First-principles data

Task: estimate the PET-OMat-S (machine-learned potential) result for AsBeLi in P4/nmm (+1.5% (100) biaxial strain).
Answer: cell volume per atom 14.9 Å³/atom
Experimentally, unstrained AsBeLi (P4/nmm) has a volume of 14.57 Å³/atom (diffraction).

Task: estimate the vdW-DF-C09 result for HfMoSi in Ima2.
Answer: N(E) within ~0.2 eV of EF 0.567 states/eV per atom

Task: estimate the PET-OMAD-S (machine-learned potential) result for tetragonal S2Si.
Answer: arithmetic mean of the Voigt and Reuss shear moduli 14.89 GPa, E_VRH 36.96 GPa, elastic constant C11 49.49 GPa, elastic constant C12 -5.27 GPa, elastic constant C13 26.57 GPa and elastic constant C33 45.97 GPa

Q: What does r²SCAN give for AlGa4InNP5 in Cm?
A: The hole effective mass (harmonic mean over directions) is 0.241 mₑ, the highest phonon frequency at q = 0 for the cell used in the calculation is 556.2 1/cm and the E_mix (ref. In5AlNP5 and Ga5AlNP5, both Cm) is -42.15 meV/atom.

Q: What does r2SCAN+D4 give for CaCdOSe in P6_3mc (remark: without LO-TO splitting)?
A: The top zone-centre optical mode is 545 1/cm.

Task: estimate the DFT-LDA result for wurtzite HgS in P6_3mc (remark: doubtful: it includes the strain energy of another functional's geometry).
Answer: enthalpy of formation -0.28 eV per atom
Experiment gives HgS (P3121) a formation enthalpy of -58.2 kJ/mol, or -0.302 eV/atom (298 K, red form).

Task: estimate the revTPSS result for In5AgS8 in F-43m (remark: doubtful: the gap is so narrow that the bands may be crossed or inverted).
Answer: theoretical energy gap 0.14 eV
When In5AgS8 (alloy, Fd-3m) is measured, the band gap is 1.84 eV (ellipsometry).

Task: estimate the MACE-MPA-0 (machine-learned potential) result for BeHg3S4 in I-42m.
Answer: enthalpy of formation -0.34 eV per atom

Task: estimate the MACE-MPA-0 (machine-learned potential) result for Ca6O2Se3 in C2/m.
Answer: frequency of the lowest Γ-point optical mode (negative values denote imaginary frequencies) 75.29 1/cm

Task: estimate the DFT-LDA result for B2Nb4SSn in P-6m2.
Answer: N(E) within ~0.2 eV of EF 0.395 states/eV per atom

Task: estimate the r²SCAN result for Ag2C3CuN3S3 in Cm (+3.6% (001) biaxial strain).
Answer: cell volume per atom 21.7 Å³/atom

Q: What does GGA-PBEsol give for GeO2 in I4_1/amd?
A: The cell volume per atom is 10.5 Å³/atom.
As measured, GeO2 (P42/mnm) has a volume of 9.23 Å³/atom (diffraction).